Simulation summary

We ran rev-vdW-DF2 on Sn4SSeTe2 (Pm, No. 6) (remark: doubtful: the gap is so narrow that the bands may be crossed or inverted) and found that its calculated direct band gap is 0.163 eV.
When ordered Sc0.5Ga0.5N (R-3m, No. 166) is calculated with PBE, the harmonic mean of the directional hole effective masses is 0.638 mₑ, the G_Hill is 90.48 GPa, the isotropic Young's modulus in the Voigt–Reuss–Hill (VRH) scheme is 236.0 GPa, the stiffness matrix element C11 is 396.2 GPa and the stiffness matrix element C12 is 127.2 GPa.
In the lab, Na2S (Fm-3m) shows a volume of 23.39 Å³/atom (diffraction). When Na2S (Fm-3m) is calculated with LDA, the mean atomic volume is 21.7 Å³ per atom.
We ran GW (G₀W₀@PBEsol) on LiScAs2O7 (C2, No. 5) and found that its calculated direct band gap is 5.948 eV.
Experiment gives Ga0.5Al1.5O3 (alloy, R-3c) a band gap of 7.88 eV (film, XPS energy-loss onset). We ran PW91 on ordered Ga0.5Al1.5O3 (Cm, No. 8) (+1.6% [001] uniaxial strain, lateral dimensions fixed) and found that its calculated band gap is 3.33 eV.
We ran PBE on Ti2PdZn (P4/mmm, No. 123) and found that its mean atomic volume is 15.8 Å³ per atom.
We ran rSCAN on Li2TaPO6 (R-3, No. 148) and found that its calculated direct band gap is 3.998 eV.
When Y2ScAlO6 (P-6m2, No. 187) ((0001) plane strained biaxially by +1%, remaining dimensions unchanged) is calculated with HSEsol, the calculated band gap is 4.82 eV.
Experiment gives PbTiO3 (P4mm) a volume of 12.63 Å³/atom (diffraction). We ran PBE+U on cubic perovskite lead titanate (optimized from Pm-3m input geometry) and found that its mean atomic volume is 12.5 Å³ per atom.
When Fe2CoSi (P4/mmm, No. 123) is calculated with PET-OMat-S (machine-learned potential) (remark: doubtful: the cell is unstable against strain in DFT), the stiffness matrix element C11 is 171.3 GPa, the stiffness matrix element C12 is 197.4 GPa, the stiffness matrix element C13 is 152.4 GPa, the stiffness matrix element C33 is 270.6 GPa and the stiffness matrix element C44 is 96.29 GPa.
When Cu3Co3O8 (R-3m, No. 166) is calculated with PBEsol, the ρ is 6.162 g/cm³, the mean nearest-neighbour distance is 1.864 angstrom, the a is 5.693 angstrom, the unit cell dimension c is 14.27 angstrom and the average distance from the Cu site to its 6 nearest neighbors is 2.016 angstrom.
When ordered Ge1.5Sn1.5N4 (P-6, No. 174) is calculated with PET-OMAD-S (machine-learned potential), the bulk modulus B_0 is 81 GPa.